DFT results

Crystal & Space group & experimental value & Method & Volume per atom [A^3/atom] \\
\hline
monoclinic C8H12N2S4 & P21/c & - & r2SCAN+rVV10 & 10.5 \\
K2PoCl8 & C2/m & - & r2SCAN+rVV10 & 32.8 \\
orthorhombic Sr2SiN2 & Cmce & - & r2SCAN & 18.2 \\
trigonal PbSmInBr6 & P-31c & - & r2SCAN+rVV10 & 37.2 \\
tetragonal Hf2MnPd & P4/mmm & - & r2SCAN & 16.8 \\
rhombohedral Ba2LaRh9 & R-3m & - & r2SCAN & 18.9 \\
CaIrAl5 & P4/mmm & - & r2SCAN & 18.2 \\
Ni3AuAs8 & R-3 & - & r2SCAN & 16.8 \\
cubic Cs3MoF6 & Fm-3m & - & r2SCAN+U & 22.7 \\
trigonal Sr2In3Al & P3m1 & - & r2SCAN & 28.7 \\
monoclinic LaTi(PO4)2 & C2 & - & r2SCAN+U & 12.9 \\
NaLiCuF4 & Imma & - & r2SCAN+U & 11.2 \\
triclinic C6H6N4O2 & P-1 & volume = 9.31 Å³/atom (153 K, diffraction) & r2SCAN+rVV10 & 8.9 \\
triclinic C30H28N2O4 & P-1 & - & r2SCAN+rVV10 & 8.9 \\
Mg2PtSn & Cmc21 & - & r2SCAN & 20.0 \\
Ba2SiP3 & Cmce & - & r2SCAN+rVV10 & 27.4 \\
rhombohedral Tl4Ce3MnS8 & R-3m & - & r2SCAN+rVV10 & 26.3 \\
TmPO4 & I41/amd & volume = 11.62 Å³/atom (diffraction) & r2SCAN & 11.5 \\
rhombohedral La4ZnAl3 & R-3m & - & r2SCAN & 27.5 \\
Sc2ZrS3 & P63/mmc & - & r2SCAN & 17.7 \\
hexagonal LaFe4B & P6/mmm & - & r2SCAN & 14.0 \\
rhombohedral K2Pu(BO3)2 & R-3m & - & r2SCAN & 14.0 \\
monoclinic TlPrP2S7 & P21/c & - & r2SCAN+rVV10 & 24.4 \\
tetragonal Mg9InAl2 & P4/mmm & - & r2SCAN & 21.2 \\
orthorhombic TiCr2Si6 & C222 & - & r2SCAN & 12.4 \\
orthorhombic CaRu2C2 & Fddd & - & r2SCAN & 13.4 \\
tetragonal K7Au3O2 & I4/mmm & - & r2SCAN & 30.4 \\
monoclinic Cu2Al5 & C2/c & - & r2SCAN & 15.2 \\
rhombohedral Pd3InSb8 & R-3 & - & r2SCAN+rVV10 & 24.4 \\
monoclinic Rb2SrCl6 & C2/m & - & r2SCAN+rVV10 & 31.1 \\
monoclinic Li3Mn(HPO4)(PO4) & P21 & - & r2SCAN+U & 10.1 \\
monoclinic HfCo3P2 & C2/m & - & r2SCAN & 12.0 \\